Calculated properties

Crystal & Space group & Method & Calculated band gap [eV] & expt. \\
\hline
Au$_{2}$O$_{5}$Ru & No. 74 & r²SCAN & 0.52 & - \\
Sb2O3 & Fd-3m & HSE & 4.34 & band gap 4.2 eV (senarmontite) \\
magnesium telluride & No. 166 & r²SCAN+rVV10 & 1.94 & MgTe (F-43m): band gap 3.5 eV (quoted in the Experimental column of Table 1) \\
SrBi2NiSe5 & P3 & r²SCAN & 0.00 & - \\